DFT results

When Ba2Se5S in C2 is calculated with PBEsol, the hole mass (harmonic mean over directions) is 0.498 m_e and the highest zone-centre vibration of the computed cell is 361.8 cm⁻¹.

When InScN2 in P3m1 (-4.5% uniaxial deformation along [1-100]) is calculated with PBEsol on HSE06 bands+SOC, the electron mobility at 300 K (mean over directions) is 730.2 cm²/(V s), the electron mobility at 300 K (along the stress) is 874.1 cm²/(V s), the electron mobility at 300 K (across the stress, on average) is 658.3 cm²/(V s), the hole mobility at 300 K (mean over directions) is 40.22 cm²/(V s), the hole mobility at 300 K (along the stress) is 84.88 cm²/(V s) and the hole mobility at 300 K (across the stress, on average) is 17.90 cm²/(V s).

We ran PET-OMat-S (machine-learned potential) on C54 titanium disilicide in Fddd and found that its volume is 14.1 Å³ per atom. When it is measured, the volume is 14.14 Å³/atom (diffraction).

When PbSn2In3Sb3 in R3 is calculated with r2SCAN, the volume is 29.8 Å³ per atom.

We ran LDA on titanium arsenide in P63/mmc (P = 7.5 GPa) and found that its volume is 15.6 Å³ per atom.

When Ga4InP3As2 in R3m is calculated with SevenNet-0+D3(BJ) (machine-learned potential) (remark: without LO-TO splitting), the highest zone-center phonon is 357 cm⁻¹.

When ZnCd2MgSe4 in Cm is calculated with PBEsol+U, the volume is 26.1 Å³ per atom.

When scheelite-type SrMoO4 in I41/a is calculated with LDA+U, the volume is 13.7 Å³ per atom. Measurements on it find a volume of 14.55 Å³/atom (diffraction).

When SnAu2Pd3 in P2/m is calculated with r²SCAN+SOC, the volume is 16.5 Å³ per atom.

We ran MACE-MPA-0 (machine-learned potential) on BaB2PbO6 in R-3 (remark: without LO-TO splitting) and found that its highest zone-center phonon is 1119 cm⁻¹.

We ran BLYP on ZnY4Si3 in P4/mmm and found that its theoretical band gap is 0.00 eV.

We ran LDA on PbHfO3 in R3m and found that its mean electronic relative permittivity is 5.776, its long-wavelength refractive index (mean over directions) is 2.403 and its birefringence (extraordinary less ordinary index) is -0.047.

When wurtzite boron phosphide (+0.8% uniaxial deformation along [11-20]) is calculated with vdW-DF3-opt2, the energy relative to the unstrained cell is 0.897 meV/atom and the uniaxial stress, positive in tension is 3.094 GPa.

We ran PET-MAD-S 1.6 (machine-learned potential) on NaBrF2 in P63/mmc and found that its formation energy is -1.85 eV per atom.

We ran PBEsol on Au2KRbC4 in I4/mmm and found that its hole mass (harmonic mean over directions) is 0.700 m_e, its shear modulus (Hill average) is 18.29 GPa, its Young's modulus (Hill average) is 47.21 GPa, its highest zone-centre vibration of the computed cell is 1987 cm⁻¹, its energy of mixing from KAuC2 and RbAuC2 in the P4/mmm structure is 4.182 meV/atom and its Poisson's ratio (Hill average) is 0.291.

When Al2MoW3C2 in P3m1 (same cell size and shape as Nb3MoAl2C2) is calculated with r2SCAN, the density of states within about 0.2 eV of the Fermi level is 0.616 states/eV per atom.

We ran PBEsol on In2ScN3 in P-3m1 (biaxial ε∥ = -1.5%, (0001) plane) and found that its theoretical smallest direct gap is 1.254 eV.

When L12 Pt3Ni in Pm-3m is calculated with HSE12s (remark: doubtful; without LO-TO splitting), the highest zone-center phonon is 208 cm⁻¹.

We ran r2SCAN on TiCu2Li2S4 in I-42m (remark: without LO-TO splitting) and found that its highest zone-center phonon is 455 cm⁻¹.

We ran r²SCAN+D4 on AlGaIn2P4 in I-4 and found that its static dielectric constant is 11.5.

When Cr2SiMoC4 in P3m1 is calculated with PBEsol+DMFT, the largest lasting moment of a d shell in the paramagnet is 1.541 μB and the largest instantaneous moment of a d shell is 2.335 μB.

We ran r2SCAN on In7N2P4As in R3m (-0.75% uniaxial deformation along [11-20]) and found that its energy relative to the unstrained cell is 0.319 meV/atom and its uniaxial stress, positive in tension is -0.635 GPa.

When Pd2Zr3Hf in P4mm (P = 2 GPa) is calculated with LDA, the volume is 18.5 Å³ per atom.

When 2H-tungsten diselenide in P63/mmc (biaxial ε∥ = +1.5%, (0001) plane) is calculated with r²SCANh, the theoretical band gap is 1.47 eV. In experiments on unstrained WSe2 (layer-type, P63/mmc), the band gap is 1.2 eV.